Cs1 K1 Pb1 Zn1 in Ama2 by DFT-PBEsol -> electron band mass 0.15 m₀
Bi2 Ga1 In3 P2 in Amm2, with the lattice vectors of In3GaP2Sb2 by DFT-PBEsol -> near-Fermi-level density of states (DOS, window half-width ≈ 0.2 eV) 0.079 states/eV per atom
C2 Mo2 Ta1 in R-3m by DFT-HSE06 -> formation energy per atom -0.31 eV/atom
HgTl4P4Te in R3m by MS0 -> formation energy per atom 0.13 eV/atom
Mn3 Nb2 Ti1 in P4/mmm, uniaxial strain ∥ [001]: +3.6% by DFT (LDA) -> maximum local spin moment 0.000 Bohr magnetons
SiGe5O12 in Cm, at 3 GPa by rigid-ion Morse (force field) -> volume 13.5 Å3/atom
Nb5S2 in I4/mmm by rVV10 -> formation energy per atom -0.60 eV/atom
Bi1 Cs1 Na2 in R3m by DFT (LDA) (remark: doubtful: it includes the strain energy of another functional's geometry) -> formation energy per atom -0.38 eV/atom
hexagonal-diamond germanium by MS-PBEl -> volume 23.2 Å3/atom [measured: Ge (Fd-3m): volume 22.63 Å³/atom (diffraction)]
Al2 As3 Ga2 P1 in F-43m by PET-OMAD-S (machine-learned potential) -> Vickers hardness (empirical model) 5.670 GPa, longitudinal wave speed c_L in a polycrystal 5.309 km/s, polycrystalline shear wave velocity 2.987 km/s, Debye temperature from elastic constants 352.3 K
TiZr3S4Se4 in P3m1, +0.5% uniaxial strain along [1-100] by mBJ -> calculated smallest valence-to-conduction band gap at the same k-point 0.853 eV
Hf6NiAs2 in P-62m by HISS -> calculated bandgap energy 0.00 eV
F3 Ni1 O1 in C2/m, uniaxial strain ∥ [010]: -2.4% by r2SCAN+rVV10 -> lattice constant a 11.92 Å, b-axis lattice constant 2.928 Å, unit-cell parameter c 7.138 Å, theoretical density 3.640 g/cm^3, average nearest-neighbor distance 1.723 Å, smallest first-neighbour distance of fluorine 1.765 Å
Cr3 V5 in P4/mmm by PET-OMat-S (machine-learned potential) -> formation energy per atom -0.07 eV/atom
As1 Cd3 Cl3 in Pm by DFT-r2SCAN -> lattice constant a 7.025 Å, b-axis lattice constant 4.486 Å, unit-cell parameter c 7.030 Å, theoretical density 3.938 g/cm^3, average nearest-neighbor distance 2.551 Å, β (conventional cell) 99.26 degrees
Bi1 Na2 Rb1 in Pmmn by vdW-DF-cx (remark: doubtful: it includes the strain energy of another functional's geometry) -> total energy with respect to the Fm-3m structure 18.37 meV per atom
Cu1 Sb3 Ta2 in P-4m2 by PET-OMAD-S (machine-learned potential) -> volume 19.2 Å3/atom
Al1 B4 N5 in I-4 by DFT-PBEsol -> m_h* (harmonic average over directions) 0.596 m₀, arithmetic mean of the Voigt and Reuss shear moduli 268.6 GPa, VRH-averaged elastic modulus E 635.0 GPa, elastic tensor component C11 646.5 GPa, elastic tensor component C12 145.8 GPa
Pt2 Si6 Ti1 in P-3m1 by vdW-DF-C09 -> near-Fermi-level density of states (DOS, window half-width ≈ 0.2 eV) 0.414 states/eV per atom
Co2 Fe3 Ir1 Rh2 in Fmmm by DFT-PBEsol -> theoretical density 11.82 g/cm^3, average nearest-neighbor distance 2.557 Å, lattice constant a 7.158 Å, b-axis lattice constant 7.304 Å, unit-cell parameter c 7.348 Å, ⟨d_NN⟩ (Fe site, 12-fold coordination) 2.570 Å
Ga1 Pt1 Sc2 in P4/mmm by DFT-PBEsol -> volume 17.7 Å3/atom
PtCu3 in P4/nmm by DFT-r2SCAN -> near-Fermi-level density of states (DOS, window half-width ≈ 0.2 eV) 0.466 states/eV per atom
Hf1 S4 Se2 Sn2 in Cm by HSE06+D3 -> theoretical density 5.274 g/cm^3, average nearest-neighbor distance 2.566 Å, lattice constant a 13.92 Å, b-axis lattice constant 3.685 Å, unit-cell parameter c 9.010 Å, β (conventional cell) 106.9 degrees
Cu1 Pt7 in Fm-3m, (001) biaxial strain, ε = +3% by PET-OMat-S (machine-learned potential) -> volume 15.4 Å3/atom [measured: unstrained Cu1 Pt7 (Fm-3m): volume 14.77 Å³/atom (diffraction)]